DFT results

| Formula | Symmetry | Functional | Atomic volume [Å³ per atom] | lab value |
|---|---|---|---|---|
| RbScSe2O6 | No. 186 | RPBE | 19.4 | volume = 16.57 Å³/atom (298 K, diffraction) |